1. monoclinic Ti$_2$Ir$_2$SiGe in P2$_1$/m, at 8 GPa: PBEsol N(E) within ~0.4 eV of E$_F$ 0.636 states/eV per atom
2. monoclinic Sc$_6$SnTe$_4$S in C2/m, on the lattice of Sc6GeTe4S: r²SCAN+rVV10 N(E) within ~0.4 eV of E$_F$ 0.513 states/eV per atom
3. Pt3Pb3Se5Te in P3m1: r2SCAN N(E) within ~0.4 eV of E$_F$ 0.443 states/eV per atom
4. orthorhombic Mo$_4$Co$_2$CuNi in Pmm2: r2SCAN N(E) within ~0.4 eV of E$_F$ 0.787 states/eV per atom
5. orthorhombic TaW$_3$Se$_8$ in Imm2, +1.5% uniaxial strain along [100], other dimensions held: r²SCAN+D3(BJ) N(E) within ~0.4 eV of E$_F$ 0.249 states/eV per atom, E(ε) − E(0) 2.593 meV atom⁻¹, uniaxial tensile stress (negative in compression) 2.739 GPa
6. monoclinic Au$_8$Ag$_2$InGa in C2/m, C2/m order: PBEsol N(E) within ~0.4 eV of E$_F$ 0.304 states/eV per atom
7. monoclinic CrPt$_3$Se$_8$ in C2/m: LDA N(E) within ~0.4 eV of E$_F$ 0.301 states/eV per atom, near-E$_F$ spin polarization 21.23 %, highest spin moment of any atom 2.635 μ_B
8. Sc6TiV3Ag2 in I4mm: PBEsol (remark: not the ground state; doubtful) N(E) within ~0.4 eV of E$_F$ 1.165 states/eV per atom, near-E$_F$ spin polarization -11.40 %, highest spin moment of any atom 2.337 μ_B
9. cubic Cr$_{11}$Si$_5$ in Pm-3m: MS-PBEl (remark: doubtful) N(E) within ~0.4 eV of E$_F$ 0.499 states/eV per atom, near-E$_F$ spin polarization -87.14 %, highest spin moment of any atom 1.745 μ_B
10. C14 TiCr$_2$, -2% biaxial strain in the (0001) plane: MS1 N(E) within ~0.4 eV of E$_F$ 0.743 states/eV per atom, E(ε) − E(0) 11.14 meV atom⁻¹, mean in-plane stress σ$_∥$ (positive = tensile) -6.499 GPa
11. tetragonal YbMnSb$_2$ in P4/nmm, spins up-down-up-down: BLYP (remark: 4f moments left out) N(E) within ~0.4 eV of E$_F$ 0.718 states/eV per atom, highest spin moment of any atom 3.430 μ_B [experiment: YbMnSb2 (orthorhombic Pnma): ordered moment 3.17 μB (single crystal, for Mn, single-crystal neutron diffraction)]
12. ZrTi5S8 in Cmmm, +3% uniaxial strain along [001], other dimensions held: PBEsol N(E) within ~0.4 eV of E$_F$ 0.712 states/eV per atom, uniaxial tensile stress (negative in compression) 6.024 GPa